Simulation summary

## LiInBr₂I₂ (space group P2/m, no. 10), 2D slab, 2-layer
HSE06@PBE results
EA: 4.9 eV

## TiTaAgAl₃ (space group Amm2, no. 38)
DFT (PBE) results
density of electronic states g(E) within roughly 0.4 eV on either side of the Fermi level: 0.492 states/eV per atom

## Ge₂STe (space group Cm, no. 8), (010) surface plane, film thickness 4.0 Å
HSE06 hybrid DFT results
ionization potential: 5.5 eV

## In₃P₂Sb (space group I4̄m2, no. 119), (100) surface plane, film thickness 8.6 Å
HSE06+D3(BJ) results
EA: 3.7 eV

## Au₄In₄Sn₃Sb (space group Pm, no. 6)
SCAN results
remark: doubtful: it includes the strain energy of another functional's geometry
E_f: -0.3 eV per atom

## AgCuO2 (space group C2/m), (010) surface, 5.7 Å film
DFT (PBE) results
density of electronic states g(E) within roughly 0.2 eV on either side of the Fermi level: 0.666 states/eV per atom

## WSSe (space group Cm, no. 8), arsenic on the selenium site (site 4 of 4), dopant: As, 12.5%
PBE+D3(BJ) results
lattice parameter a: 25.44 Å
unit-cell parameter b: 3.217 Å
c-axis lattice parameter: 5.565 Å
avg. dopant–NN distance (3 neighbors): 2.553 Å
per-atom volume change ΔV/V_0: -0.469 %

## bulk Janus 3R-MoSSe, 2D slab, 1-layer slab
DFT-LDA results
remark: doubtful
ionization potential: 5.4 eV

## scandium aluminate (space group R3c, no. 161)
DFT (PBEsol) results
average volume per atom: 10 A^3/atom
experiment: ScAlO3 (Pnma): volume = 9.30 Å³/atom (diffraction)

## Co₂NiSi₆ (space group I4/mmm, no. 139), (100) surface plane, film thickness 5.6 Å
r2SCAN meta-GGA results
electron work function: 5.0 eV

## BaMg₂P₂ (space group P3̄m1, no. 164), (112̄0) surface plane, film thickness 13.2 Å
DFT (PBE) results
mean nearest-neighbour (NN) spacing: 2.709 Å
slab thickness between the outermost nuclei: 11.06 Å
smallest interatomic separation: 2.526 Å

## In₄SeS₃ (space group R3m, no. 160)
r2SCAN+rVV10 results
conduction-band effective mass: 0.16 m_e

## Zr₂SnSiO₈ (space group I4̄m2, no. 119)
DFT (PBE) results
lattice parameter a: 6.803 Å
c-axis lattice parameter: 6.438 Å
density: 5.096 g/cm³
mean nearest-neighbour (NN) spacing: 1.857 Å
smallest interatomic separation: 1.660 Å

## PtS2 (space group P-3m1)
PBE+D3(BJ) results
lattice parameter a: 3.584 Å
c-axis lattice parameter: 4.643 Å
density: 8.333 g/cm³
mean nearest-neighbour (NN) spacing: 2.396 Å
average interlayer spacing: 4.643 Å
experiment: a = 3.54, c = 5.02 Å (CdI2 type (C6)), density = 7.66 g/cm³ (298 K)

## GaAl₂Sb₃ (space group Imm2, no. 44), (010) surface plane, film thickness 19.8 Å
MACE-MPA-0 (machine-learned potential) results
E_surf: 0.5 J m⁻²

## Sr₆MgCdIr₂O₁₂ (space group R32, no. 155)
MACE-MPA-0 (machine-learned potential) results
average volume per atom: 14 A^3/atom

## FePtNi₂ (space group Cmmm, no. 65), neutral platinum-site vacancy, calculated in a cell of 32 atoms
DFT (PBEsol) results
average outward breathing displacement of the defect's nearest neighbours: -0.063 Å
maximum host-atom displacement Δr_max: 0.096 Å

## CuAl3 (space group Pm-3m), (111) surface, 9.0 Å film
DFT (PBEsol) results
density of electronic states g(E) within roughly 0.2 eV on either side of the Fermi level: 0.380 states/eV per atom

## Li₂TaNbO₆ (space group R3, no. 146), zinc on the lithium site (site 1 of 2), 1 of 8 replaced
DFT (PBE) results
remark: doubtful
total spin magnetic moment of the cell: 0.256 Bohr magnetons
max. atomic spin moment m_s: 0.051 Bohr magnetons

## B1 aluminum arsenide
PET-OMat-S (machine-learned potential) results
longitudinal wave velocity of the polycrystalline aggregate: 5.279 km s⁻¹
transverse wave speed c_T in a polycrystalline solid: 2.953 km s⁻¹
Debye temperature from elastic wave velocities: 368.7 K
experiment: AlAs (F-43m): longitudinal speed of sound = 5.7 km/s (approximate, derived from GaAs/AlAs superlattice line frequencies with elastic model, along growth axis, Raman folded acoustic phonons); AlAs (cubic, F-43m): Debye temperature = 417 K (300 K)

## HfTi₄N₅ (space group Immm, no. 71)
DFT (PBEsol) results
lattice parameter a: 3.021 Å
unit-cell parameter b: 4.279 Å
c-axis lattice parameter: 15.12 Å
density: 7.479 g/cm³
mean nearest-neighbour (NN) spacing: 2.111 Å
smallest interatomic separation: 2.096 Å

## NbSiC₂ (space group P6₃mc, no. 186), neutral antisite silicon on the niobium sublattice, 32-atom cell, μ_i = μ_i(pure element)
r2SCAN meta-GGA results
E_form: -0.1 eV

## La4Sn3 (space group I-43d)
WC results
E_f: -0.8 eV per atom

## ZrSiC2 (space group P63mc), (10-10) surface, 8.8 Å film
HSE06@PBE results
calculated smallest direct gap: 1.338 eV

## Ga₂TeSe, 2D slab
HSE06@PBE results
remark: doubtful
ionization potential: 5.9 eV

## MoAsF (space group R3m, no. 160), 2D slab, 2-layer
DFT-LDA results
remark: doubtful
EA: 5.3 eV

## HfNCl (space group R-3m), neutral Li interstitial, under +1.6% of biaxial strain in the (0001) plane (on the ordered crystal's own axes), 24-atom cell, from the pure elements
optB86b-vdW results
remark: doubtful: it includes the strain energy of another functional's geometry
E_form: -0.8 eV

## CSi₅ (space group C2/m, no. 12), phosphorus on the carbon site, 1 of 6 replaced
DFT (PBE) results
density of electronic states g(E) within roughly 0.4 eV on either side of the Fermi level: 0.097 states/eV per atom

## Sn₂CGe (space group Cm, no. 8), boron on the tin site (next to 1 C), 1 of 18 replaced
DFT (PBE) results
density of electronic states g(E) within roughly 0.4 eV on either side of the Fermi level: 0.163 states/eV per atom

## MgZnO₂ (space group P3m1, no. 156)
DFT (PBE) results
lattice parameter a: 3.298 Å
c-axis lattice parameter: 5.202 Å
density: 4.125 g/cm³
mean nearest-neighbour (NN) spacing: 1.995 Å
smallest interatomic separation: 1.984 Å

## Ti₂NbAl₉ (space group P1̄, no. 2), neutral aluminum-site vacancy (site 4 of 4), calculated in a cell of 24 atoms
r2SCAN meta-GGA results
average outward breathing displacement of the defect's nearest neighbours: -0.011 Å
maximum host-atom displacement Δr_max: 0.048 Å

## HfTiSe₄ (space group P3̄m1, no. 164), bromine on the selenium site (next to 3 Ti), 1 of 16 replaced
r2SCAN+D3(BJ) results
lattice parameter a: 3.657 Å
c-axis lattice parameter: 12.26 Å
avg. dopant–NN distance (3 neighbors): 2.705 Å
per-atom volume change ΔV/V_0: 0.715 %